monoclinic PdPtB [P2/m, monoclinic]; vdW-DF-cx; electronic DOS in a window of about ±0.4 eV centered on the Fermi energy 0.270 states/eV per atom
trigonal KMgBiF6 [P312, trigonal], at 3 GPa; BLYP; conduction-band effective mass 1.41 m_e
Ge2Bi2S5 [P-3m1], +2.4% biaxial strain in the (0001) plane; GLLB-SC; computed band gap Eg 0.8 eV
trigonal InGeS3 [P-31m, trigonal]; rev-vdW-DF2; E_form -0.5 eV per atom
rhombohedral Ta4Co7Ag [R-3m, rhombohedral]; r2SCAN meta-GGA; electronic DOS in a window of about ±0.4 eV centered on the Fermi energy 1.059 states/eV per atom; spin polarization near the Fermi level -2.11 %; maximum local spin moment 1.633 μ_B
delta′-NbN, ε_[11-20] = +1.5%, uniaxial; rev-vdW-DF2; electronic DOS in a window of about ±0.2 eV centered on the Fermi energy 0.209 states/eV per atom; mean magnitude of the group velocity on the Fermi surface 4.444 10⁵ m/s
Mo2WCo3AlGe2 [Pm]; DFT (PBEsol); V/N 13 Å^3/atom
rhombohedral HgAlN3O6 [R3, rhombohedral]; DFT-LDA; computed band gap Eg 2.3 eV
B20 RuGe [P213], +0.75% uniaxial strain along [001]; r2SCAN0 (remark: doubtful); computed band gap Eg 1.4 eV [lab value: unstrained RuGe (B20 cubic, P213): band gap 0.15 eV (ceramic, electrical resistivity)]
rhombohedral Al5As2Sb3 [R-3m, rhombohedral]; DFT (PBEsol); electronic DOS in a window of about ±0.2 eV centered on the Fermi energy 0.385 states/eV per atom
zinc-blende ZnS [F-43m]; PBEsol+D3(BJ); V/N 19 Å^3/atom [lab value: volume 20.51 Å³/atom (diffraction)]
rhombohedral Ti3Ni4 [R-3, rhombohedral], at 6 GPa; MEAM (force field); V/N 13 Å^3/atom [lab value: Ti3Ni4 (R-3) at ambient pressure: volume 13.23 Å³/atom (diffraction)]
monoclinic Pb3As2O8 [C2/m, monoclinic]; HSEsol; computed band gap Eg 4.4 eV
FeCuC5N6O [I4mm], -0.8% biaxial strain in the (110) plane; WC; maximum local spin moment 0.618 μ_B
trigonal In5Ga2AlN8 [P3m1, trigonal], [1-100]–[11-20] shear strain: +2.25%; HSE06 hybrid DFT; computed lowest direct band-gap energy E_dir 1.228 eV; strain energy 1.586 meV atom⁻¹; shear stress component 1.631 GPa
Hf3Si2 [P4/mbm]; MS-B86bl; electronic DOS in a window of about ±0.2 eV centered on the Fermi energy 0.700 states/eV per atom
hexagonal TiW2 [P63/mmc, hexagonal]; PET-OMat-S (machine-learned potential); V/N 17 Å^3/atom
triclinic CoIrSb2O8 [P-1, triclinic], +1.5% equibiaxial strain in (010); DFT (PBEsol); electronic DOS in a window of about ±0.4 eV centered on the Fermi energy 0.516 states/eV per atom; strain energy 2.815 meV atom⁻¹; average in-plane stress (tensile positive) 2.951 GPa
trigonal BaPdBiO6 [P312, trigonal]; DFT (PBEsol); E_form -1.2 eV per atom
γ-PdCl2; DFT-LDA; isotropic shear modulus μ (Hill approximation) 15.24 GPa; E_VRH 40.14 GPa; Poisson's ratio (Hill) 0.317
monoclinic Rh2CuAl [P2/m, monoclinic]; RPA@r2SCAN; E_form -0.4 eV per atom
C20H8S2 [P21/c], at 4 GPa; optB88-vdW; computed lowest direct band-gap energy E_dir 1.968 eV
tetragonal Mn2AgAl3 [P4/mmm, tetragonal], -4.5% axial strain along [001] at fixed cross-section; DFT (PBEsol); net spin moment 0.6 μ_B/atom
trigonal PdAgB2F8 [P-3m1, trigonal]; SevenNet-l3i5 (machine-learned potential); elastic stiffness constant C11 16.66 GPa; elastic stiffness constant C12 39.35 GPa; elastic stiffness constant C13 26.05 GPa; elastic stiffness constant C33 42.53 GPa; elastic stiffness constant C44 -50.63 GPa
tetragonal FeCoPt6 [I4/mmm, tetragonal]; r2SCAN meta-GGA; E_form -0.2 eV per atom
orthorhombic Hf4N [Cmce, orthorhombic], at 2.5 GPa; DFT (PBEsol); V/N 18 Å^3/atom
cubic LiZrRhSi [F-43m, cubic]; HSEsol; V/N 14 Å^3/atom
CoIr5Si3 [I-4m2]; HSE06 hybrid DFT (remark: doubtful); spin polarization near the Fermi level 3.09 %; maximum local spin moment 1.695 μ_B
orthorhombic TaMoO5 [Pmma, orthorhombic]; r2SCAN meta-GGA; density 6.880 g/cm^3; average nearest-neighbor distance 1.902 Å; unit cell dimension a 7.411 Å; unit-cell edge length b 3.814 Å; length of lattice vector c 6.096 Å; ⟨d⟩ from the Ta site to its 6 NNs 1.968 Å
orthorhombic C2H4S2 [Pna21, orthorhombic], [010]–[100] shear strain: +0.75%; HSE06+D3 (remark: doubtful: the cell may not be fully relaxed); conduction-band effective mass 2.37 m_e
orthorhombic Ni4Ru3Al [Pmmm, orthorhombic]; DFT (PBEsol); electronic DOS in a window of about ±0.2 eV centered on the Fermi energy 1.157 states/eV per atom
Mn6Fe3Co2Ni [Cm], Cm order with 33% unlike pairs; DFT (PBEsol); E_form 0.0 eV per atom